Simulation summary

When MgZnMo3N5 in P3m1 is calculated with a learned potential, quasi-harmonic to first order, on a structure that the potential relaxed and DFT didn't, the orientationally averaged coefficient of linear thermal expansion α at room temperature from a machine-learned interatomic potential is 6.2 ×10⁻⁶ K⁻¹, the mean α$_L$ (ML potential, 300–1000 K) is 7.7 ×10⁻⁶ K⁻¹, the Grüneisen γ (300 K, ML potential) is 1.69, the (∂P/∂T)_V at room temperature from a machine-learned interatomic potential is 5.18 MPa/K, the a-axis CTE at room temperature (MLIP) is 5.8 ×10⁻⁶ K⁻¹ and the linear thermal expansion coefficient along the b axis at room temperature from a machine-learned potential is 5.8 ×10⁻⁶ K⁻¹.
When magnesium nickel hydride (Mg$_2$NiH$_4$) in P$\bar{4}$2$_1$c is calculated with r2SCAN, the lowest hole effective mass in any crystal direction is 0.53 m0, the hole effective mass in the heaviest direction is 1.61 m0, the valence-band DOS effective mass is 1.22 m0, the VB1–VB2 splitting at the VBM is 1.23 eV, the closest approach in energy of the top valence band to the next lower band around the VBM is 1.13 eV and the splitting between the spin-up and spin-down valence band maxima is 0.00 eV.
We ran r²SCAN+rVV10 on Bi$_2$Mg$_2$Ca in P6$_3$/mmc and found that its low-frequency dielectric constant is 17.6.
We ran r2SCAN on Lu2NiPd in P4/mmm and found that its density ρ is 11.39 g/cm³, its formation energy ΔE$_{cp}$ relative to the most competing phases is 27 meV/atom, its E$_{coh}$ is 5.03 eV atom⁻¹ and its electronic density of states at the Fermi level N(E$_F$) is 0.54 per eV per atom.
When tetragonal KN3 in I4/mcm is calculated with DD-r²SCANH, the difference between the lowest direct and fundamental band gaps (E$_{dir}$ − E$_g$) in DD-r2SCANH is 0.00 eV.
We ran r2SCAN on LiGaTiO4 in Imma and found that its density ρ is 4.50 g/cm³, its formation energy ΔE$_{cp}$ relative to the most competing phases is 60 meV/atom and its E$_{coh}$ is 5.57 eV atom⁻¹.
When K3Cu2AuAs2 in C2/m is calculated with r²SCAN+rVV10, the density ρ is 4.99 g/cm³, the formation energy ΔE$_{cp}$ relative to the most competing phases is 2 meV/atom and the E$_{coh}$ is 3.07 eV atom⁻¹.
When BaPbSn2O6 in Imm2 (temperature: 300, carriers: electrons, doping: 19) is calculated with r2SCAN, the effective polar optical phonon energy ħω_po is 40 meV and the AMSET input longitudinal modulus is 259 GPa.
We ran r²SCAN+D4 on GaTeCl in P1 and found that its calculated band-gap energy is 2.81 eV.
We ran r2SCAN on MoTlLiO$_4$ in R3 and found that its total magnetic moment per atom is 0.00 μB/atom.
When Al$_2$Pt$_2$Ca in P4/nmm is calculated with r2SCAN, the V/N is 18.5 Å3/atom.
When CaGaCH in P4/nmm is calculated with r2SCAN, the density ρ is 3.89 g/cm³, the formation energy ΔE$_{cp}$ relative to the most competing phases is 451 meV/atom and the E$_{coh}$ is 3.74 eV atom⁻¹.
When ordered Mg$_{0.5}$Zn$_{0.5}$As$_2$ in F222 is calculated with r²SCAN, on the structure from HSE06, of the electrons alone, at long wavelengths, the refractive index from the r2SCAN meta-GGA is 3.332 and the r²SCAN-calculated refractive index anisotropy Δn is 0.317.
When Al$_{16}$Ni$_7$Sc$_6$ in Fm$\bar{3}$m is calculated with r2SCAN (remark: the magnetic order is undecided), the largest atom-resolved magnetic moment is 0.17 μB, the volume magnetization μ$_{0M}$ is 0.00 T, the absolute value of the spin polarization at E$_F$ is 0.0 % and the magnetic energy difference ΔE = E$_{other}$ − E$_{FM}$ (lowest-energy other order) is -1 meV per magnetic atom.
When CuHgSBr in Pmma is calculated with r²SCAN+D4, the total magnetic moment per atom is 0.00 μB/atom.
When PbCdPd$_6$ in Fm$\bar{3}$m is calculated with PBEsol, the total magnetic moment per atom is 0.00 μB/atom.
When Na2PdTe2 in Cmc21 is calculated with r2SCAN, the heat of formation is -0.81 eV atom⁻¹.
We ran rev-vdW-DF2 on Cs$_2$I$_3$HF$_2$ in C2/m and found that its heat of formation is -1.53 eV atom⁻¹.
We ran r2SCAN on InTi$_2$C MAX phase and found that its ρ$_{ph}$(300 K) along the best-conducting direction (r2SCAN) is 8.74 μΩ·cm, its resistivity anisotropy ρ$_{max}$/ρ$_{min}$ (r2SCAN) is 4.82, its r2SCAN electron-phonon resistivity at 77 K in the Ziman approximation is 1.05 μΩ·cm, its phonon-limited (1/ρ)(dρ/dT) at room temperature from r2SCAN is 0.43 % per K, its τ$_{Drude}$(300 K) is 31.4 fs and its ħω_p (r²SCAN) is 3.62 eV.
We ran r²SCAN+rVV10 on cadmium hydroxybromide (Cd(OH)Br) in P6$_3$mc and found that its calculated band-gap energy is 2.15 eV.
We ran r2SCAN on lutetium borate (LuBO$_3$) in Cmcm (remark: without LO-TO splitting) and found that its highest optical phonon frequency at Γ is 1357 cm^-1.
We ran HSE06 on HfLu$_2$Rb$_2$O$_6$ in Cm and found that its calculated smallest direct band-gap energy E$_g$,dir is 5.58 eV.
We ran r2SCAN on CuCa$_2$H$_6$ in Fm$\bar{3}$m and found that its heat of formation is -0.35 eV atom⁻¹.
We ran HSE06 on TlSbO$_3$ in R$\bar{3}$ and found that its calculated smallest direct band-gap energy E$_g$,dir is 3.81 eV and its density ρ is 6.05 g/cm³.
We ran r2SCAN on WNb in Cmmm and found that its ρ(300 K) for 8 nm × 8 nm wire from r2SCAN is 16.5 μΩ·cm.
When chalcopyrite copper aluminum disulfide in I$\bar{4}$2d is calculated with PBEsol, the heat of formation is -0.83 eV atom⁻¹.
When SnTiBa$_2$O$_6$ in Fm$\bar{3}$m (temperature: 600, bands: hse06, carriers: electrons, doping: 21) is calculated with strained cells' stresses (r²SCAN), the AMSET input longitudinal modulus is 313 GPa.
When WZ gallium arsenide is calculated with HSE06, the calculated smallest direct band-gap energy E$_g$,dir is 1.44 eV. Experiment gives GaAs (sphalerite, F-43m) a band gap of 1.42 eV (298 K).
We ran r2SCAN on NbZr$_2$ScC$_4$ in I4/mmm and found that its room-temperature resistivity is 37.4 μΩ·cm.
We ran r2SCAN on potassium tetrasilicate (K$_2$Si$_4$O$_9$) in C2 and found that its electronic part of the relative permittivity (ε$_{el}$) is 2.19, its min. optical phonon freq. is 69 cm^-1, its highest zone-centre vibrational frequency including the LO shift is 1238 cm^-1 and its 1/ε$_∞$ − 1/ε_0 is 0.243.
We ran PBE on Fe3Ge in Fm-3m and found that its total magnetic moment per atom is 1.36 μB/atom. Experiment gives it a saturation moment per atom of 1.323 μB (saturation magnetisation).
When LiN2 in P63/mmc is calculated with r2SCAN, the density ρ is 2.06 g/cm³, the E$_{coh}$ is 4.00 eV atom⁻¹ and the electronic density of states at the Fermi level N(E$_F$) is 0.353 per eV per atom.